Calculated properties

1. SnSe (tin(II) selenide) (R-3m, rhombohedral): rVV10 K_0 28 GPa; vs experimental value: SnSe (Pnma): bulk modulus 31 GPa (isothermal)
2. V2Ti4W2Ta (C2/m, monoclinic): MACE-MPA-0 (machine-learned potential) K_0 139 GPa
3. InCaBr6 (Fm-3m, cubic): LDA K_0 28 GPa
4. HgCu2Sc3 (P4/mmm, tetragonal): PET-OMAD-S (machine-learned potential) K_0 86 GPa
5. Al5In3N7P (P3m1, trigonal): PET-OMAD-S (machine-learned potential) K_0 148 GPa
6. NiZn2O3 (P-3m1, trigonal): SevenNet-l3i5 (machine-learned potential) K_0 180 GPa
7. Al2CuTi (P4/mmm, tetragonal), on the lattice of TiPtAl2: MACE-MPA-0 (machine-learned potential) K_0 94 GPa
8. Ni3SnS4 (P-43m, cubic): GAM K_0 34 GPa
9. Zr5HfO6 (P-62m, hexagonal): GGA-PBEsol K_0 216 GPa
10. Cu5Ru (P4/mmm, tetragonal): PET-OMAD-S (machine-learned potential) K_0 173 GPa
11. MnAg2SiSe4 (I-4, tetragonal): PET-OMat-S (machine-learned potential) K_0 50 GPa
12. NbTaTe4 (R3m, rhombohedral): rVV10 K_0 39 GPa
13. K2InH5 (P4/mmm): vdW-DF-cx K_0 17 GPa
14. Al3GaSc2 (R-3m, rhombohedral): HSE K_0 93 GPa
15. Al5NiCoRu3 (P4mm, tetragonal): GGA-PBEsol K_0 201 GPa
16. FeSc2Mg (P4/mmm, tetragonal): HSE K_0 73 GPa
17. InGa3PNSb2 (Pmm2): PET-OMAD-S (machine-learned potential) K_0 70 GPa
18. Ni4Y3Ge4 (Immm, orthorhombic): r²SCAN K_0 122 GPa
19. AlGa3Co4 (R-3m, rhombohedral): r²SCAN K_0 202 GPa
20. Rh6ZnPt (Cmmm): GGA-PBEsol K_0 270 GPa
21. HfMnCu2S4 (Fmm2, orthorhombic): GGA-PBEsol K_0 80 GPa
22. InCu6Cd (P-6m2, hexagonal): PET-OMat-S (machine-learned potential) K_0 108 GPa
23. B4N3P (Amm2, orthorhombic): GGA-PBEsol K_0 284 GPa
24. Ni9GeSb2 (P4/mmm, tetragonal): GGA-PBEsol K_0 201 GPa